Calculated properties

According to DFT-HSE06, Mg5 Ni1 O6 (C2/m, no. 12) has a high-frequency dielectric constant of 3.24, a refractive index (RI) of 1.80, a Δn of 0.002, a normal-incidence reflectivity from ε∞ of 0.082 and an electronic polarisability of 11.3 Å³ per formula unit. According to DFT-HSE06, Co1 Fe8 O16 Zn3 (P-4m2, no. 115) has a high-frequency dielectric constant of 4.83, a refractive index (RI) of 2.20, a Δn of 0.011, a normal-incidence reflectivity from ε∞ of 0.140 and an electronic polarisability of 40.4 Å³ per formula unit. At the r2SCAN and r2SCAN+rVV10 level, F3 Ga1 H3 N1 (Aem2, no. 39) (remark: has imaginary modes) shows a high-frequency dielectric constant of 2.29, a refractive index (RI) of 1.51, a Δn of 0.008, a normal-incidence reflectivity from ε∞ of 0.042, an electronic polarisability of 5.04 Å³ per formula unit and a frequency of the highest polar LO mode of 3475 1/cm. At the DFT-HSE06 level, CaInMoF6 (P-31c) shows a high-frequency dielectric constant of 2.45, a refractive index (RI) of 1.57, a Δn of 0.020, a normal-incidence reflectivity from ε∞ of 0.049 and an electronic polarisability of 13.0 Å³ per formula unit. According to DFT-HSE06, 3R-molybdenum disulphide (R3m, no. 160) has a high-frequency dielectric constant of 11.4, a refractive index (RI) of 3.38, a Δn of 1.441, a normal-incidence reflectivity from ε∞ of 0.296 and an electronic polarisability of 10.0 Å³ per formula unit. As measured, MoS2 (R3m) has a refractive index of 4.12 (3-layer polytype, at 1520 nm, in the basal plane, s-SNOM imaging of waveguide modes). As measured, MoS2 (P63/mmc) has an electronic permittivity of 6.2 (single crystal, along c, oscillator fit to polarized infrared reflectance). As measured, MoS2 (layered, uniaxial, P63/mmc) has a size of the birefringence of 1.34 (at 1550 nm, optically negative, spectroscopic ellipsometry). According to DFT-r2SCAN, lithium hexafluorozirconate (C2/c, no. 15) has a high-frequency dielectric constant of 2.42, an ε_ion of 8.26, a refractive index (RI) of 1.55, a Δn of 0.049, a normal-incidence reflectivity from ε∞ of 0.047 and an electronic polarisability of 6.99 Å³ per formula unit. According to DFT-HSE06, La6Al2GeS14 (P3) has a high-frequency dielectric constant of 5.95, a refractive index (RI) of 2.44, a Δn of 0.040, a normal-incidence reflectivity from ε∞ of 0.175 and an electronic polarisability of 80.9 Å³ per formula unit. At the r2SCAN+U and HSE06 level, Mn2FeNbO6 (R3) shows a high-frequency dielectric constant of 5.31, an ε_ion of 22.6, a refractive index (RI) of 2.30, a Δn of 0.155, a normal-incidence reflectivity from ε∞ of 0.156 and an electronic polarisability of 15.7 Å³ per formula unit. At the r2SCAN+U+rVV10 and HSE06 level, Cs2 Ni1 O2 (I4/mmm, no. 139) shows a high-frequency dielectric constant of 3.05, an ε_ion of 4.26, a refractive index (RI) of 1.75, a Δn of 0.168, a normal-incidence reflectivity from ε∞ of 0.074 and an electronic polarisability of 12.3 Å³ per formula unit. According to r2SCAN+U and PBEsol+U, Fe1 O6 Sb1 Y1 (P312, no. 149) has a high-frequency dielectric constant of 6.48, an ε_ion of 10.2, a refractive index (RI) of 2.55, a Δn of 0.446, a normal-incidence reflectivity from ε∞ of 0.190 and an electronic polarisability of 17.2 Å³ per formula unit. At the DFT-r2SCAN level, K2ZnO2 (Ibam) shows a high-frequency dielectric constant of 3.07, an ε_ion of 8.78, a refractive index (RI) of 1.75, a Δn of 0.113, a normal-incidence reflectivity from ε∞ of 0.075 and an electronic polarisability of 8.14 Å³ per formula unit. At the r2SCAN and r2SCAN+rVV10 level, gold(II) sulfate (Pbca, no. 61) shows a high-frequency dielectric constant of 3.90, an ε_ion of 2.01, a refractive index (RI) of 1.97, a Δn of 0.353, a normal-incidence reflectivity from ε∞ of 0.107 and an electronic polarisability of 10.1 Å³ per formula unit. At the r2SCAN and r2SCAN+rVV10 level, Bi2 S2 Se1 (R-3m, no. 166) shows a high-frequency dielectric constant of 12.9, an ε_ion of 45.2, a refractive index (RI) of 3.60, a Δn of 0.943, a normal-incidence reflectivity from ε∞ of 0.319 and an electronic polarisability of 25.9 Å³ per formula unit. At the DFT-r2SCAN level, Ca2 O2 Se2 Sn1 (C2/m, no. 12) shows a high-frequency dielectric constant of 5.50, an ε_ion of 11.2, a refractive index (RI) of 2.34, a Δn of 0.355, a normal-incidence reflectivity from ε∞ of 0.162 and an electronic polarisability of 19.7 Å³ per formula unit. At the DFT-HSE06 level, blödite-type Na2Ni(SO4)2·4H2O shows a high-frequency dielectric constant of 2.30, a refractive index (RI) of 1.52, a Δn of 0.005, a normal-incidence reflectivity from ε∞ of 0.042 and an electronic polarisability of 17.5 Å³ per formula unit. Experiment gives Na2Ni(SO4)2·4H2O (P21/c) a refractive index of 1.518 (at 589 nm, middle principal value). At the DFT-r2SCAN level, lead sesquioxide (R-3, no. 148) shows a high-frequency dielectric constant of 5.37, an ε_ion of 7.39, a refractive index (RI) of 2.32, a Δn of 0.172, a normal-incidence reflectivity from ε∞ of 0.158 and an electronic polarisability of 12.6 Å³ per formula unit. According to DFT-r2SCAN, Al1 Cd1 La3 S7 (P63, no. 173) has a high-frequency dielectric constant of 6.35, an ε_ion of 11.8, a refractive index (RI) of 2.52, a Δn of 0.003, a normal-incidence reflectivity from ε∞ of 0.186 and an electronic polarisability of 43.2 Å³ per formula unit. At the DFT-HSE06 level, HfTa(AsO4)3 (R3c) shows a high-frequency dielectric constant of 2.89, a refractive index (RI) of 1.70, a Δn of 0.016, a normal-incidence reflectivity from ε∞ of 0.067 and an electronic polarisability of 25.9 Å³ per formula unit. According to DFT-r2SCAN, CaHfS3 (Pnma) has a high-frequency dielectric constant of 7.51, an ε_ion of 26.1, a refractive index (RI) of 2.74, a Δn of 0.097, a normal-incidence reflectivity from ε∞ of 0.216 and an electronic polarisability of 17.9 Å³ per formula unit. At the r2SCAN+U and HSE06 level, Fe1 O8 Rh3 Zn2 (R-3m, no. 166) shows a high-frequency dielectric constant of 5.47, an ε_ion of 6.39, a refractive index (RI) of 2.34, a Δn of 0.070, a normal-incidence reflectivity from ε∞ of 0.161 and an electronic polarisability of 21.9 Å³ per formula unit. According to DFT-HSE06, Ti3VO8 (C222) has a high-frequency dielectric constant of 5.21, a refractive index (RI) of 2.28, a Δn of 0.301, a normal-incidence reflectivity from ε∞ of 0.153 and an electronic polarisability of 19.2 Å³ per formula unit. At the r2SCAN and r2SCAN+rVV10 level, Bi1 Li1 O2 (Ibam, no. 72) (remark: has imaginary modes) shows a high-frequency dielectric constant of 5.00, a refractive index (RI) of 2.24, a Δn of 0.388, a normal-incidence reflectivity from ε∞ of 0.146, an electronic polarisability of 7.64 Å³ per formula unit and a frequency of the highest polar LO mode of 742 1/cm. According to DFT-HSE06, Ca3 O8 Ta2 (I41/a, no. 88) has a high-frequency dielectric constant of 3.67, a refractive index (RI) of 1.92, a Δn of 0.004, a normal-incidence reflectivity from ε∞ of 0.099 and an electronic polarisability of 19.2 Å³ per formula unit. At the DFT-HSE06 level, Al4 Ba1 O7 (Pmn21, no. 31) shows a high-frequency dielectric constant of 2.72, a refractive index (RI) of 1.65, a Δn of 0.010, a normal-incidence reflectivity from ε∞ of 0.060 and an electronic polarisability of 14.1 Å³ per formula unit.